Simulation summary

RbMn2PSe (space group I4mm)
functional: r2SCAN+rVV10
volume: 23.7 Å³/atom

Ba(SCN)2 (space group C2/m)
functional: r²SCAN
volume: 22.4 Å³/atom
expt.: Ba(SCN)2 (C2/c): volume = 21.29 Å³/atom (diffraction)

GaIn7Ca (space group #42)
functional: r²SCAN
spectral bandwidth of optical hyperbolicity: 0.00 eV
chroma C*: 1
L* colour parameter: 94
a* (redness/greenness): 0.00
CIE 1976 colour parameter b*: 1
lowest plasma energy E_p over electric-field directions: 6.60 eV

TlSrI3 (space group R-3)
functional: r2SCAN+rVV10
magnetization M: 0.00 μB/atom

ordered W0.5Mo0.5O3 (space group #7)
functional: r2SCAN, of the electrons alone, at long wavelengths
linear birefringence: 0.375
refraction index: 2.353

TlK2Sb2 (space group #62)
functional: r2SCAN+rVV10
ρ_calc: 4.65 g/cm^3
decomposition energy (negative if stable): 44 meV/atom
E_coh per atom: 2.37 eV per atom

BeLi2F4 (space group #121)
functional: r²SCAN
remark: without LO-TO splitting
highest phonon wavenumber at q = 0 (without LO–TO splitting): 811 cm⁻¹

BeLuF5 (space group #85)
functional: r²SCAN
magnetization M: 0.00 μB/atom

w-BN (space group #186)
functional: r²SCAN
ρ_calc: 3.49 g/cm^3
decomposition energy (negative if stable): 78 meV/atom
E_coh per atom: 6.79 eV per atom
expt.: density = 3.48 g/cm³ (wurtzite, 300 K); BN (cubic, F-43m): cohesive energy = 309 kcal/mol (four-coordinate structure)

NbMo3 (space group Fm-3m)
functional: r²SCAN
ρ_calc: 9.80 g/cm^3
decomposition energy (negative if stable): -1 meV/atom
E_coh per atom: 5.92 eV per atom
density of states at the Fermi energy: 0.53 per eV per atom

AlY2Si2 (space group #71)
functional: r²SCAN
minimum over directions of the r2SCAN phonon-limited resistivity ρ at 300 K: 16.73 μΩ-cm
ratio of the largest to the smallest principal resistivity calculated with r2SCAN: 2.43
phonon contribution to the resistivity at 77 K (Ziman formula, r2SCAN meta-GGA): 2.74 μΩ-cm
temperature coefficient of the phonon-limited resistivity at 300 K in r2SCAN: 0.392 % per K
Drude scattering time τ at 300 K: 11.7 fs
Drude plasma frequency calculated with r2SCAN: 4.03 eV

B33 NiTi (space group #63)
functional: r²SCAN
formation energy: -0.40 eV per atom
expt.: NiTi (phase not stated): formation enthalpy = -67.8 kJ/mol

ScTiN2 (space group R-3m)
functional: r²SCAN
ρ_calc: 4.86 g/cm^3
decomposition energy (negative if stable): 7 meV/atom
E_coh per atom: 6.63 eV per atom
density of states at the Fermi energy: 0.25 per eV per atom

VNbRb2O6 (space group #11)
functional: r²SCAN
ρ_calc: 3.82 g/cm^3
decomposition energy (negative if stable): 54 meV/atom
E_coh per atom: 5.55 eV per atom

MnGe3Te4 (space group #156)
functional: r2SCAN+rVV10
maximum on-site magnetic moment: 4.41 μB
magnetization: 0.00 T
energetic preference for ferromagnetism over the lowest-lying alternative ordering: -60 meV per magnetic atom

ZnLi2S2 (space group #115)
functional: r2SCAN+rVV10
DOS effective mass of electrons m_de: 0.35 mₑ
smallest principal value of the conduction-band effective mass tensor: 0.36 mₑ
heaviest principal electron mass: 0.41 mₑ
splitting between the lowest and next conduction bands at the conduction band minimum: 0.14 eV
hole density-of-states effective mass: 2.21 mₑ
hole effective mass in the lightest direction: 0.78 mₑ

KI (space group Pm-3m)
functional: vdW-DF3-opt2
magnetization M: 0.00 μB/atom

Sn3O4 (space group #14)
functional: r2SCAN+rVV10
magnetization M: 0.00 μB/atom

V2O5 (space group Cmcm)
functional: r²SCAN
magnetization M: 0.00 μB/atom

Tc3Re (space group #194)
functional: r²SCAN
ρ_calc: 13.91 g/cm^3
decomposition energy (negative if stable): 4 meV/atom
E_coh per atom: 6.58 eV per atom
density of states at the Fermi energy: 0.90 per eV per atom

CsMgVO4 (space group R3)
functional: r2SCAN+rVV10
decomposition energy (negative if stable): 27 meV/atom

ScAgS2 (space group #60)
functional: r2SCAN+rVV10
volume: 18.8 Å³/atom

AlAsO4 (space group #65)
functional: time-dependent r2SCAN
energy of the dominant peak in the electron energy-loss spectrum from time-dependent DFT: 27.1 eV

Ru2Y5Ge (space group #140)
functional: r²SCAN
volume: 24.3 Å³/atom

litharge (PbO)
functional: HSE06+D3
magnetization M: 0.00 μB/atom

NiCoMnGe (space group #216)
functional: r²SCAN
ρ_calc: 8.43 g/cm^3
E_coh per atom: 4.41 eV per atom
density of states at the Fermi energy: 0.25 per eV per atom

V8Cd5Li4O27 (space group #143)
functional: r²SCAN
formation energy: -2.16 eV per atom

V3OBr6 (space group #12)
functional: r2SCAN+rVV10
maximum on-site magnetic moment: 2.51 μB
magnetization: 0.00 T
energetic preference for ferromagnetism over the lowest-lying alternative ordering: -8 meV per magnetic atom

GaGeTe (space group R-3m)
functional: vdW-DF3-opt2
magnetization M: 0.00 μB/atom

Fe2ThSi2 (space group #139)
functional: r²SCAN
volume: 16.4 Å³/atom

Sn2K3GeSb3 (space group #156)
functional: r2SCAN+rVV10
DOS effective mass of electrons m_de: 0.20 mₑ
smallest principal value of the conduction-band effective mass tensor: 0.10 mₑ
heaviest principal electron mass: 1.30 mₑ
splitting between the lowest and next conduction bands at the conduction band minimum: 0.96 eV
hole density-of-states effective mass: 1.08 mₑ
hole effective mass in the lightest direction: 0.16 mₑ

LuCu2Se2I (space group R-3m)
functional: HSE
volume: 25.7 Å³/atom